| compound | space group | system | method | result | experimental value |
|---|---|---|---|---|---|
| Mg$_{2}$Zn$_{5}$O$_{7}$ | R3m, #160 | under an applied pressure of 12 GPa | DFT-LDA | volume per atom 10.8 Å3/atom | - |
| Sc$_{2}$InAlN$_{4}$ | P2/m, #10 | - | GGA-PBE | lattice parameter a 5.405 Å; cell parameter along the b axis 3.188 Å; cell length c 5.519 Å; calculated density 5.332 g/cm³; average nearest-neighbor distance ⟨d$_{NN}$⟩ 2.196 Å; conventional unit cell angle β 109.5 deg | - |
| Si$_{3}$C$_{2}$Ge | Imm2, #44 | uniaxial strain ε = -0.8% along [100] | DFT-LDA | computed VBM–CBM gap 0.00 eV | - |
| Pm | Fm$\bar{3}$m, #225 | - | DFT-LDA | density of states N(E) averaged over approximately E$_{F}$ ± 0.2 eV 1.392 states/eV per atom; average Fermi velocity 4.589 10⁵ m/s; Voigt–Reuss–Hill shear modulus 19.62 GPa; Hill-averaged Young's modulus 50.65 GPa; stiffness matrix element C11 56.41 GPa; stiffness matrix element C12 32.28 GPa | - |
| InTe | - | two-dimensional (2D) nanosheet, +2% in-plane biaxial strain | PET-OMAD-S (machine-learned potential) | lowest optical phonon frequency at Γ (imaginary shown as negative) 29.25 cm-1 | - |
| C54 TiSi2 | Fddd | -1.2% uniaxial strain along [010] | GGA-PBE | strain energy E$_{s}$ 2.082 meV per atom; σ (uniaxial, tension positive) -3.824 GPa | - |
| LuS$_{2}$ | P4/nmm, #129 | - | r2SCAN meta-GGA | formation energy from the elements -1.83 eV/atom | - |
| cubic BaTiO3 | Pm-3m | - | WC | volume per atom 12.6 Å3/atom | volume 12.89 Å³/atom (diffraction) |
| ilmenite-type LiNbO3 | R-3 | - | DFT-LDA | volume per atom 10.6 Å3/atom | volume 11.26 Å³/atom (diffraction) |
| Ta$_{2}$O$_{5}$ | Pmmn, #59 | uniaxial strain ε = +0.75% along [001] | GGA-PBEsol | orientationally averaged effective hole mass (harmonic average) 2.250 m0; strain energy E$_{s}$ 0.782 meV per atom; σ (uniaxial, tension positive) 2.548 GPa | - |
| ScBP2 | P-3m1 | at 2.5 GPa | MACE-MPA-0 (machine-learned potential) | volume per atom 14.8 Å3/atom | - |
| K$_{5}$AuAs$_{2}$ | P6$_{3}$/mmc, #194 | +1.6% biaxial strain parallel to (10$\bar{1}$0) | HSE06@PBE | computed VBM–CBM gap 0.92 eV | - |